Task: estimate the DFT (PBE) result for a Sb dopant on a Sn site (Sb_Sn) in GeHfO8SiSn (Imm2) (substituted fraction x = 1/4).
Answer: calculated widest gap near the Fermi level 1.367 eV and calculated gap between filled and empty levels 0.000 eV

Task: estimate the TPSS result for a neutral Sc-on-In antisite (Sc_In) (site 1 of 3) in InN2Sc (Pmm2) (cell size N_atoms = 24).
Answer: calculated widest gap near the Fermi level 1.327 eV and calculated gap between filled and empty levels 1.327 eV

Q: What does DFT (PBEsol) give for the neutral N vacancy (V_N) (next to 1 Ge and 3 Mg) in GeMgN2 (P3m1) (biaxially strained by -2.25% in the (0001) plane (ordered-cell indices), supercell of 36 atoms) (remark: doubtful: the moment doesn't fit the electron count, so bands are partly filled on this k-mesh)?
A: The calculated widest gap near the Fermi level is 0.861 eV and the calculated gap between filled and empty levels is 0.000 eV.
In the lab, GeMgN2 (Pna21) shows a band gap of 4.28 eV (film, optical transmittance).

Task: estimate the DFT (LDA) result for GeSi9 (R3m).
Answer: calculated widest gap near the Fermi level 0.519 eV and calculated gap between filled and empty levels 0.519 eV